Calculated properties

The (0 1 0) surface of Ca1 Ga2 Ge2 Sr2 [Immm, #71] (film thickness 9.2 Å) was studied in DFT (r2SCAN), where its theoretical band-gap energy equals 0.00 eV.
Ba2 Cu2 S5 Th1 [C2/m, #12] was studied in DFT (r2SCAN), where its lattice parameter along the a axis equals 13.66 Å, its lattice constant b equals 4.128 Å and its c-axis lattice parameter equals 9.439 Å. Measurements on it find a = 13.562, b = 4.116, c = 9.355 Å (100 K, X-ray diffraction, on the paper's own axes).
Within TASK, the point defect Cl_O in Cr1 O6 Sr2 Ti1 [Fm-3m, #225] (1 in every 24 substituted) is found to have a mean density of states in a window of roughly ±0.4 eV centred on E_F of 0.202 states/eV per atom, a degree of spin polarisation around E_F of 99.97 %, a total spin magnetic moment of the cell of 9 μB and a largest atomic spin magnetic moment of 2.686 μB.
Within r²SCAN+D4+SOC, the point defect Te_As (site 1 of 2) in As1 Ga3 P2 [Pm, #6] (12.5% Te-doped) is found to have a theoretical largest energy gap near the Fermi level of 1.625 eV and a theoretical E_LUMO − E_HOMO of 0.000 eV.
Within hybrid DFT (HSE06), the point defect Be_Zn (site 1 of 2) in 4H-zinc monosulfide (1 in every 16 substituted) is found to have a lattice parameter along the a axis of 3.810 Å, a c-axis lattice parameter of 12.46 Å, an average bond length at the dopant site (4 nearest neighbors) of 2.171 Å and a relative change in volume per atom of -1.947 %.
Within HSEsol, BaCuSb [P63/mmc] is found to have a theoretical largest energy gap near the Fermi level of 0.301 eV and a theoretical E_LUMO − E_HOMO of 0.301 eV.
The (100) surface of Hf2Ni2Sn [P42/mnm] (14.0 Å film) was studied in HISS, where its vacuum work function equals 3.80 eV.
The (1 0 0) surface of Fr1 Li1 Po2 Zn1 [I-4m2, #119] (film thickness 6.8 Å) was studied in PET-MAD-S 1.6 (machine-learned potential), where its E_surf equals 0.35 J/m².
Within hybrid DFT (HSE06), the point defect Al_Ga in Ag1 Ga1 Pt2 [P4/mmm, #123] (1 in every 8 substituted) is found to have a mean density of states in a window of roughly ±0.4 eV centred on E_F of 0.204 states/eV per atom.
Within r²SCAN+D4, the neutral point defect Al_Sb in Al1 Ga3 P3 Sb1 [Pmm2, #25] (vs. pure elements, 32 atoms/cell) (remark: doubtful) is found to have an E_f of 1.28 eV.
Ni substituting for Cu in 3R beta-CuCNS [R3m] (1 in 8) was studied in DFT (LDA) (remark: doubtful: it includes the strain energy of another functional's geometry), where its substitution energy equals 0.26 eV.
Within r²SCAN+D3(BJ), pseudobrookite Sc₂TiO₅ is found to have an E_form of -3.69 eV atom⁻¹.
Within DFT (LDA), Mo2 S8 Ta1 V1 [Pmm2, #25] is found to have a mean density of states in a window of roughly ±0.4 eV centred on E_F of 0.532 states/eV per atom.
Within GW (G0W0 from PBEsol), the (11-20) surface of Ba1 K1 Sb1 [P6₃/mmc, #194] (film thickness 6.0 Å) is found to have a theoretical band-gap energy of 0.88 eV.
The point defect Se_O in delafossite copper indium oxide (1 in every 14 substituted) was studied in hybrid DFT (HSE06), where its theoretical largest energy gap near the Fermi level equals 1.690 eV and its theoretical E_LUMO − E_HOMO equals 1.690 eV.
Within optPBE-vdW, a neutral Cl vacancy in NaSnF2Cl [P21/m] (30-atom cell) is found to have a theoretical largest energy gap near the Fermi level of 2.107 eV and a theoretical E_LUMO − E_HOMO of 0.666 eV.
The point defect Hf_Ta in tantalum monophosphide [I4₁md, #109] (1 in every 18 substituted) was studied in DFT (r2SCAN), where its substitution energy equals -0.38 eV.
Nb6 Ti2 Zr1 [C2/m, #12] was studied in PET-MAD-S 1.6 (machine-learned potential), where its shear modulus (VRH average) equals 18.03 GPa, its aggregate Young's modulus Y (VRH) equals 51.40 GPa, its Poisson's ratio (Hill) equals 0.425, its polycrystalline longitudinal sound velocity equals 4.312 km s⁻¹, its aggregate shear-wave velocity V_S equals 1.556 km s⁻¹ and its Debye temperature Θ_D from the average sound velocity equals 199.2 K.
Within DFT (r2SCAN), Nb5 Ta1 Ti1 V5 [P2/m, #10] is found to have an E_form of 0.08 eV atom⁻¹.
The point defect Ga_Zn in As2 Au1 La1 Zn1 [P3m1, #156] (1 in every 9 substituted) was studied in SevenNet-0 (machine-learned potential), where its substitution energy equals 0.06 eV.
The point defect Te_P (next to 2 P) in Hg1 P2 [P4₃2₁2, #96] (1 in every 32 substituted) was studied in r²SCAN+SOC (remark: doubtful: it includes the strain energy of another functional's geometry), where its substitution energy equals 1.41 eV.
Within r²SCAN+D4, the (0 1 0) surface of Cd1 Te3 Zn2 [Imm2, #44] (film thickness 13.2 Å) is found to have an E_surf of 0.39 J/m².
Al2 Mo3 W3 [Pmm2, #25] was studied in r²SCAN+SOC, where its volume equals 15.2 Å3/atom.
Within SCAN, Ag1 Br6 Ca2 Na1 [R3, #146] is found to have a theoretical largest energy gap near the Fermi level of 3.743 eV and a theoretical E_LUMO − E_HOMO of 3.743 eV.
The point defect Se_Br in vacancy-ordered double perovskite cesium hexabromotellurate(IV) (1 in every 24 substituted) was studied in PBEsol+D3, where its total spin magnetic moment of the cell equals 1 μB and its largest atomic spin magnetic moment equals 0.638 μB.
Within PBEsol+D3(BJ), the (010) surface of Ag2GeS2Te [Imm2] (17.8 Å film) is found to have an electron affinity (EA) of 4.85 eV.
The (0 1 0) surface of Al3 As3 Ga3 P1 Sb2 [Cm, #8] (film thickness 18.4 Å) was studied in PBEsol+D3, where its electron affinity (EA) equals 4.09 eV.
Within DFT-PBEsol, the (100) surface of Al6P5Sb [C2] (11.8 Å film) is found to have an electron affinity (EA) of 4.56 eV.
Within DFT-PBEsol, the neutral point defect V_Ag (site 2 of 5) in Ag15 Pt1 [P-6m2, #187] (supercell of 32 atoms) is found to have a mean outward relaxation of the nearest neighbours around the defect of -0.021 Å and a largest host-atom relaxation distance of 0.052 Å.
The (3 1 1) surface of gold [Im-3m, #229] (film thickness 6.4 Å) was studied in SevenNet-0 (machine-learned potential), where its E_surf equals 0.66 J/m². In the lab, Au (Fm-3m) shows a mean surface energy of 1.39 J/m² (polycrystal).
Within hybrid DFT (HSE06), the neutral point defect V_S in Ge1 Mn2 S4 [Fd-3m, #227] (supercell of 28 atoms) is found to have a mean density of states in a window of roughly ±0.4 eV centred on E_F of 0.111 states/eV per atom, a degree of spin polarisation around E_F of 75.15 %, a total spin magnetic moment of the cell of 39.8 μB and a largest atomic spin magnetic moment of 4.492 μB.
Within hybrid DFT (HSE06), Ba1 Sr2 Zn1 [C2/m, #12] is found to have a mean density of states in a window of roughly ±0.4 eV centred on E_F of 0.873 states/eV per atom.